DFT results

| Formula | Symmetry | System | Theory | Remark | Result | measured |
|---|---|---|---|---|---|---|
| Ga2V4O9 | C2/c | - | r2SCAN+U | - | heat of formation -2.38 eV atom⁻¹ | - |
| MgZrCl6 | P-31c | - | r2SCAN+rVV10 | - | B0 17 GPa | - |
| Ca16FeSi7O32 | P1 | - | DFT (r2SCAN) | - | heat of formation -3.21 eV atom⁻¹ | - |
| Y5ScN6 | C2/m | (131)-oriented surface, atoms: as cut | band alignment in G0W0 (on r2SCAN's bands) | - | quasiparticle ionisation energy (IE) from G_0W_0 4.32 eV; depth of the G0W0 quasiparticle conduction band edge below the vacuum level 3.20 eV | - |
| BiThTe | P4/nmm | (111)-oriented surface | DFT (r2SCAN) | - | work function 3.39 eV | - |
| Ac6IrO12 | R-3 | - | DFT (r2SCAN) | - | volume 17.6 Å³/atom | - |
| 2H delafossite YCuO2 | - | - | hybrid DFT (HSE06) | - | theoretical electronic band gap 3.95 eV | YCuO2 (phase not stated): optical gap = 3.5 eV |
| Sc5In2Bi2 | Cmce | - | DFT (r2SCAN) | - | Wulff shape elongation 1.03; equilibrium crystal shape (ECS) flatness 1.385; largest {hkl} Wulff area fraction 32 %; area-averaged γ of the equilibrium crystal shape (ECS) 0.94 J m⁻²; formation energy E_f of 5 nm NPs -0.479 eV atom⁻¹; particle sphericity from the Wulff construction 0.92 | - |
| Sc3AlC4 | Immm | - | DFT (PBEsol) | - | volume 11.3 Å³/atom | - |
| TiIrO4 | Cmmm | (010)-oriented surface | DFT (r2SCAN) | - | work function 5.98 eV | - |
| TiMnAs2 | P-3m1 | (01-11)-oriented surface | DFT (r2SCAN) | - | work function 4.15 eV | - |
| Y3VO6 | Cmc21 | - | DFT (r2SCAN) | - | volume 13.4 Å³/atom | - |
| IrNb9S20 | P-1 | - | r2SCAN+rVV10 | - | interlayer sliding barrier 2.69 meV/Å^2; sliding barrier ΔE_slide (larger value if there are two inequivalent gaps) 2.69 meV/Å^2 | - |
| Sr17Cu18CdP18 | P-3m1 | (11-21)-oriented surface | DFT (r2SCAN) | - | γ_surf 0.95 J m⁻² | - |
| Ba8SrAu4RuO16 | Cm | - | DFT (r2SCAN) | - | volume 17.4 Å³/atom | - |
| Rh3Pb7 | Im-3m | - | DFT (r2SCAN) | - | heat of formation -0.10 eV atom⁻¹ | - |
| Tl3TaS4 | I-43m | - | hybrid DFT (HSE06) | - | theoretical electronic band gap 3.27 eV | optical gap = 2.6 eV (optical transmittance edge) |
| HgGa2Te2 | R-3m | - | vdW-DF3-opt2 | - | volume 32.1 Å³/atom | - |
| Ni(SCN)2 | C2/m | - | hybrid DFT (HSE06) | - | theoretical electronic band gap 2.95 eV | band gap = 2.5 eV (powder, diffuse reflectance) |
| FeZr3I3 | P21/m | - | r2SCAN+rVV10 | the magnetic order is undecided | net magnetization 0.00 μ_B/atom | - |
| Mg6GaGe2 | P-62m | (10-12) surface | DFT (r2SCAN) | perhaps lowered by a distortion | γ_surf 0.86 J m⁻² | - |
| ordered Mg0.2Hg0.8Te | Cmc21 | - | r2SCAN+rVV10 | - | heat of formation -0.32 eV atom⁻¹ | - |
| Ag2ZnGeTe4 | I-42m | - | DFT (r2SCAN) | - | net magnetization 0.00 μ_B/atom | - |
| V4P3 | Cmcm | (010)-oriented surface | DFT (r2SCAN) | - | γ_surf 1.68 J m⁻² | - |
| YAlSe3 | Cmc21 | - | rev-vdW-DF2 | - | net magnetization 0.00 μ_B/atom | - |
| Hf3As | C2/c | - | hybrid DFT (HSE06) | - | theoretical electronic band gap 0.00 eV | - |
| In7Ga24VN32 | P-43m | - | DFT (r2SCAN) | - | heat of formation -0.48 eV atom⁻¹ | - |
| MgIr6Al5 | Immm | - | DFT (r2SCAN) | - | theoretical density 13.43 g cm⁻³; decomposition energy (negative if stable) -16 meV per atom; crystal binding energy relative to isolated atoms 6.19 eV atom⁻¹; DOS at EF 0.10 per eV per atom | - |
| NbMoB | Cmcm | (041)-oriented surface | DFT (PBEsol) | - | work function 4.90 eV | - |
| Ba3Mo2O9 | R-3c | (01-12)-oriented surface | band alignment (HSE06, as a correction to r2SCAN) | - | E_CBM − E_CBM(GaN) at the HSE06 level 0.59 eV; HSE06 VBO for holes coming from GaN 0.57 eV; limiting energy barrier from GaN at the lowest-energy facet with the HSE06 hybrid functional 0.57 eV | - |
| Pb2ZrTiO6 | P4mm | - | r2SCAN+U | the crystal is unstable | reaction energy for O2 evolution 4.87 eV per molecule | - |
| InSiAs | Imm2 | - | r2SCAN+rVV10 | - | theoretical density 4.80 g cm⁻³; decomposition energy (negative if stable) 93 meV per atom; crystal binding energy relative to isolated atoms 3.66 eV atom⁻¹ | - |